Simulation summary

| Compound | Space group | System | Theory | Remark | Result | expt. |
|---|---|---|---|---|---|---|
| Al₂MgO₄ | No. 160 | - | r2SCAN | - | volume 9.4 A^3/atom | Al2MgO4 (Fd-3m): volume = 9.45 Å³/atom (diffraction) |
| MoWTa₂O₁₁ | No. 160 | isolated sheet, 2 layers thick | HISS | doubtful | hole effective mass (harmonic mean over directions) 1.383 mₑ | - |
| WMo3Se6Te2 | P-6m2 | neutral Se vacancy (site 3 of 3), 36-atom cell, from the pure elements | rev-vdW-DF2 | doubtful: it includes the strain energy of another functional's geometry | E_form 3.18 eV | - |
| CuAl7 | Fm-3m | Ag substituting for Cu, 12.5% Ag | r2SCAN | doubtful: the k-mesh, or the interpolation on it, may be too coarse | D(E) averaged from about 0.4 eV below to about 0.4 eV above E_F 0.343 states/eV per atom | - |
| Ga₂V₃N | No. 213 | Cl_N center, 1 in every 4 substituted | r2SCAN | doubtful | energy of substitution 3.24 eV | - |
| PdAu2Cu4Sn5 | P3m1 | Li substituting for Cu (site 1 of 4), 1 in 12 | r2SCAN | doubtful | energy of substitution -0.39 eV | - |
| ordered In₀.₈₇₅Al₀.₁₂₅P₀.₅As₀.₅ | No. 35 | V_P× center (next to 4 In), 32-atom supercell | r2SCAN | doubtful | total spin moment per cell 0.333 μB; largest single-site spin moment (m_max) 0.035 μB | - |
| PtPdSb₂(101̄0) | No. 164 | 14.3 Å thick film | r2SCAN | - | WF 4.68 eV | - |
| α-Ti | No. 194 | Ga_Ti center, 3.12% Ga doping | r2SCAN | - | D(E) averaged from about 0.4 eV below to about 0.4 eV above E_F 1.103 states/eV per atom | - |
| ordered Zr₀.₅Ti₀.₅TaN₂ | No. 25 | Ta_Ti× center, 32-atom supercell | PBEsol | - | D(E) averaged from about 0.4 eV below to about 0.4 eV above E_F 0.346 states/eV per atom | - |
| CrK₂OF₅ | No. 15 | V_O× center, 36-atom supercell | PBEsol | - | total spin moment per cell 6 μB; largest single-site spin moment (m_max) 2.267 μB | - |
| Ti6HfCN6 | R3m | - | MS1 | doubtful: it includes the strain energy of another functional's geometry | ΔE_f -1.64 eV atom⁻¹ | - |
| MgP₂H₁₀O₁₀ | No. 2 | Te_P center, 1 in every 4 substituted | rVV10 | - | energy of substitution 5.14 eV | - |
| ZnZrY | No. 63 | Hf_Zr center, 1 in every 12 substituted | r2SCAN-L | doubtful: it includes the strain energy of another functional's geometry | energy of substitution 0.10 eV | - |
| monoclinic Ga₂O₃ | - | Ca_Ga center (4-fold site), 1 in every 12 substituted | r2SCAN+D3(BJ)-ATM | - | total spin moment per cell 1 μB; largest single-site spin moment (m_max) 0.196 μB | - |
| PtVMn₄C₂ | No. 71 | - | r2SCAN | - | ΔE_f -0.01 eV atom⁻¹ | - |
| PbAgCs₂Cl₆ | No. 87 | S_Cl center (site 1 of 2), 1 in every 18 substituted | r2SCAN | - | D(E) averaged from about 0.4 eV below to about 0.4 eV above E_F 0.282 states/eV per atom | - |
| Cr3Si-type PtMo₃ | - | Nb_Mo center, 1 in every 24 substituted | HSE06 | doubtful: it includes the strain energy of another functional's geometry | energy of substitution -0.75 eV | - |
| RhIr₂Fe | No. 139 | - | r2SCAN | - | lattice parameter along the a axis 3.807 Å; unit-cell parameter c 7.542 Å; D_calc 16.51 g/cm^3; average distance from each atom to its closest neighbor 2.679 Å; shortest interatomic distance d_min 2.679 Å | - |
| Cu₂NiCo₄(112̄0) | No. 166 | 4.9 Å thick film | PBEsol | - | surface formation energy 2.60 J/m² | - |
| PbYbLi(112̄0) | No. 187 | 4.8 Å thick film | SOGGA | 4f levels left out | theoretical energy band gap 0.00 eV | - |
| SnSi3CGe3 | Amm2 | (010) surface, 20.6 Å film | r2SCAN | doubtful: it includes the strain energy of another functional's geometry | surface formation energy 0.44 J/m² | - |
| GaNi₂Ti₂(100) | No. 127 | 10.0 Å thick film | SOGGA | - | WF 3.74 eV | - |
| TiZr₄HfN₆ | No. 6 | C_N center (next to 2 Ti and 4 Zr), 1 in every 12 substituted | HSE06 | - | energy of substitution 1.26 eV | - |